Band gap, by material and method

### Na2CuSbS3 (P21/c)
| source | value | notes |
|---|---|---|
| HSE | 2.13 eV | calculated |
| r²SCAN | 1.53 eV | calculated |
| experiment | 1.8 eV | monoclinic Na2CuSbS3 type, powder, diffuse reflectance spectroscopy |

### CaLa2B10O19 (C2)
| source | value | notes |
|---|---|---|
| HSE | 7.58 eV | calculated |
| r²SCAN | 5.37 eV | calculated |
| GW (G0W0 from r2SCAN) | 9.13 eV | calculated |
| experiment | 8.3 eV | - |

### CeNi2B2C (I4/mmm)
| source | value | notes |
|---|---|---|
| DFT-LDA | 0.00 eV | calculated |
| r²SCAN | 0.00 eV | calculated |
| GGA-PBEsol | 0.00 eV | calculated |
| experiment | 0 eV | LuNi2B2C type, a metal, no gap |

### BaSn3 (P63/mmc)
| source | value | notes |
|---|---|---|
| DFT-LDA | 0.00 eV | calculated |
| GGA-PBEsol | 0.00 eV | calculated |
| GGA-PBE | 0.00 eV | calculated |
| experiment | 0 eV | metallic, no gap |

### Rh2S3 (Pbcn)
| source | value | notes |
|---|---|---|
| DFT-LDA | 0.23 eV | calculated |
| r²SCAN | 0.46 eV | calculated |
| PBE0 | 1.84 eV | calculated |
| experiment | 0.8 eV | 300 K, thermal activation |

### β-Sc(IO3)3
| source | value | notes |
|---|---|---|
| BEEF-vdW | 3.77 eV | calculated |
| experiment | 4.52 eV | UV-vis-NIR optical absorption edge |

### NaNbO3 (Pmc21)
| source | value | notes |
|---|---|---|
| r2SCAN+rVV10 | 2.86 eV | calculated |
| HSE | 3.84 eV | calculated |
| GGA-PBE | 2.47 eV | calculated |
| experiment | 3.52 eV | optical gap, orthorhombic, powder, diffuse reflectance Tauc plot |

### 211 MAX phase Nb2AlC
| source | value | notes |
|---|---|---|
| HSE | 0.00 eV | calculated |
| r²SCAN | 0.00 eV | calculated |
| GGA-PBE | 0.00 eV | calculated |
| experiment | 0 eV | MAX phase, a metal, no gap |

### O3-NaRhO2
| source | value | notes |
|---|---|---|
| HSE | 3.22 eV | calculated |
| GW (G0W0 from PBE) | 2.50 eV | calculated |
| r²SCAN | 1.72 eV | calculated |
| experiment | 1.8 eV | 298 K, UV-vis diffuse reflectance |

### MoTe2 (P63/mmc)
| source | value | notes |
|---|---|---|
| HSE06+D3 | 0.88 eV | calculated |
| G0W0 from r2SCAN, by G0W0, as the ionisation rates use it | 0.80 eV | calculated |
| DD-r2SCANH with spin-orbit coupling | 0.83 eV | calculated |
| experiment | 1.0 eV | 2H |
| experiment | 0.88 eV | 2H, 300 K, infrared measurement at ambient conditions |
| experiment | 1.04 eV | unstrained, layered flake in photodetector |
| experiment | 0.96 eV | 2H (alpha), 77 K, scanning tunneling spectroscopy |

### CaAl2S4 (Fddd)
| source | value | notes |
|---|---|---|
| r²SCAN | 3.88 eV | calculated |
| HSE | 4.58 eV | calculated |
| r2SCANh | 4.53 eV | calculated |
| experiment | 4.83 eV | optical gap, at 13 K, by optical absorption, on a single crystal |
| experiment | 4.83 eV | single crystal, 13 K, optical absorption |

### YRuB2 (Pnma)
| source | value | notes |
|---|---|---|
| GGA-PBE | 0.00 eV | calculated |
| r²SCAN | 0.00 eV | calculated |
| r2SCAN+rVV10 | 0.00 eV | calculated |
| experiment | 0 eV | LuRuB2 type, a metal, no gap |